{"compound": "Tl6SnBr8", "space_group": "Fm-3m", "method": "r2SCAN+rVV10", "average volume per atom [Å³/atom]": 38.0}
{"compound": "zinc metagermanate ilmenite", "method": "a hybrid's calculation of manganese's light (HSE06 ΔSCF on r2SCAN+U's structure, scaled to measurement)", "Mn²⁺ photoluminescence (PL) energy [eV]": 1.913}